Simulation summary

Within DFT-r2SCAN, the (311) Cs2MgGe surface [No. 63] (remark: perhaps lowered by a distortion) is found to have a surface formation energy of 0.3 J/m^2. Mg15Si [No. 187] was studied in DFT-r2SCAN, where its K0 equals 42 GPa. BeAu2O3(OH)F [Cmcm] was studied in r²SCAN+rVV10, where its K0 equals 95 GPa. Within r²SCAN+U, CuVO3 [No. 161] is found to have a cell volume per atom of 10 Å³/atom. Within DFT-r2SCAN, BaCu2Al [R-3m] is found to have a ΔEf of -0.2 eV/atom. KBa2Ta2VO9 [No. 164] was studied in DFT-HSE06, where its calculated min. direct gap equals 2.49 eV and its bandgap calculated with spin–orbit coupling (SOC) equals 2.19 eV. BaTbCuTeS2 [No. 62] was studied in DFT-r2SCAN, where its ΔEf equals -1.8 eV/atom. Within DFT-r2SCAN, PtGa [No. 198] is found to have a ΔEf of -0.7 eV/atom. As measured, it has a formation enthalpy of -114.6 kJ/mol (298 K, direct synthesis calorimetry).